Calculated properties

Compound  Space group  Case  observed  Method  Remark  Result
SrNi2Ga9  P6/mmm  indium substituting for gallium (InGa) (2-fold site), 1/18 substitution  -  r2SCAN+SOC  doubtful: it includes the strain energy of another functional's geometry  substitution energy E_sub 0.63 eV
BaCu3O4  Cmmm  Au substituting for Cu (site 2 of 2), 1 in 12  -  PBEsol  -  substitution energy E_sub 1.54 eV
Ta2HfVC3  P1  -  -  PBEsol  -  volume 12.1 Å^3/atom
CoTi2S4  C2/m  (100) surface, slab thickness = 16.4 Å  -  PBEsol  -  WF 3.28 eV
CoNi2Se4  C2/m  (010) surface, slab thickness = 9.0 Å  -  OFR2  -  theoretical bandgap energy 0.00 eV
chalcopyrite CdGeAs2  -  lutetium substituting for cadmium (LuCd), 1/8 substitution  -  HSE06  doubtful: it includes the strain energy of another functional's geometry  substitution energy E_sub -0.48 eV
LiFeSnPbO6  R3  -  -  r²SCAN  -  average distance between Pb and its 6 nearest neighbours 2.323 angstrom; average distance between Sn and its 6 nearest neighbours 2.080 angstrom
K3MnH5  I4/mcm  -  -  AM05  not the ground state  largest atomic spin magnetic moment 4.102 Bohr magnetons
LaRu2P2  I4/mmm  (101) surface, 3.8 Å film  -  PBEsol  -  surface energy per unit area 1.81 J/m2
Au3Ag7  C2/m  -  -  MACE-MPA-0 (machine-learned potential)  without LO-TO splitting  highest Γ-point phonon frequency 143 cm-1
Rb2NaScBr6  I4/m  neutral Br interstitial, 30-atom cell  -  DD-RSH-CAM  doubtful  theoretical largest Eg near the Fermi energy 3.205 eV
MnP-type ZrTe  -  -  volume 24.20 Å³/atom (293 K, diffraction)  mBEEF  -  volume 24.2 Å^3/atom
Nb2AlSb3  P-4m2  neutral native antimony interstitial (Sb_i), 24-atom supercell, elemental reference states  -  PBEsol  -  defect formation enthalpy ΔHf 6.07 eV
V4AuSiC2  P-6m2  (11-20) surface, slab thickness = 4.4 Å  -  SevenNet-l3i5 (machine-learned potential)  -  surface energy per unit area 2.47 J/m2
LiAg2SbS4  I-4  neutral S vacancy, 32-atom cell  -  B1WC  -  theoretical largest Eg near the Fermi energy 1.748 eV; theoretical energy of the lowest unoccupied state relative to the highest occupied state 1.748 eV
langasite Ba3Fe3Si2TaO14  -  neutral silicon vacancy (VSi), 46 atoms/cell  -  HSE06  not the ground state; doubtful: the result may owe much to the strain of another method's geometry  theoretical largest Eg near the Fermi energy 2.197 eV; theoretical energy of the lowest unoccupied state relative to the highest occupied state 2.197 eV
Ta5Mo4  P-3m1  niobium substituting for tantalum (NbTa) (site 3 of 3), 1/20 substitution  -  PBEsol  -  substitution energy E_sub 0.03 eV
ordered W0.5Mo0.5S1.5Se0.5  Pmn21  two-dimensional structure, 2-layer-thick film  -  HSE06+D3  -  cleaving energy 0.38 J/m2
NbPd2  I4/mmm  -  -  MACE-MPA-0 (machine-learned potential)  -  E_f -0.40 eV per atom
Sc2Pt5Ge  Pbam  hafnium substituting for scandium (HfSc), 1/8 substitution  -  PBEsol  -  substitution energy E_sub 0.60 eV
Zr2Co2Al  P4/mbm  -  -  HSE06  doubtful: it includes the strain energy of another functional's geometry  E_f -0.19 eV per atom
CaAu2Al  R-3m  Zr substituting for Ca, 1 in 8  -  PBEsol  -  electronic density of states near the Fermi level (within about 0.4 eV) 0.425 states/eV per atom
SrNiGe2  R-3m  (11-20) surface, 6.0 Å film  -  BEEF-vdW  -  WF 3.54 eV
Nb2PtSi2  P4/mbm  neutral Si-on-Pt antisite, 30-atom cell  -  r²SCAN  -  average nearest-neighbor outward relaxation at the defect site 0.017 angstrom; largest host-atom relaxation distance 0.093 angstrom
CaAuAl  Pnma  neutral aluminum antisite on the calcium site (AlCa), 24-atom supercell, elemental reference states  -  PBEsol  -  defect formation enthalpy ΔHf 1.48 eV
PtIn2  -  film, in (101) orientation,, ca. 11 Å thick  -  HSE12  -  WF 4.35 eV
TiGaAl  I41/amd  neutral aluminum vacancy (VAl), 24 atoms/cell  -  LDA  -  electronic density of states near the Fermi level (within about 0.4 eV) 0.516 states/eV per atom
NiS2  P21/c  two-dimensional structure, 1L  -  r2SCAN+rVV10  -  average nearest-neighbour interatomic distance 2.130 angstrom; out-of-plane distance between the outermost atoms 1.168 angstrom; unit-cell edge length a 5.154 angstrom; unit-cell parameter b 5.284 angstrom
modified-fluorite RuO2  -  beryllium substituting for ruthenium (BeRu), 1/8 substitution  -  r²SCAN  -  unit-cell edge length a 4.850 angstrom; average distance from the dopant site to its 6 nearest neighbors 2.098 angstrom; relative change in mean atomic volume 0.709 %
Ti2Ru3IrAl2  P4/mmm  Co substituting for Ru (next to 4 Al and 4 Ti), 1 in 12  -  HSE06  -  electronic density of states near the Fermi level (within about 0.4 eV) 0.195 states/eV per atom
Ba2Y2O5  C2/m  (010) surface, 4.3 Å film  -  r²SCAN  -  ionization energy 3.73 eV
As2OS2  P1  sheet, 1 layer  -  rVV10  -  cleaving energy 0.39 J/m2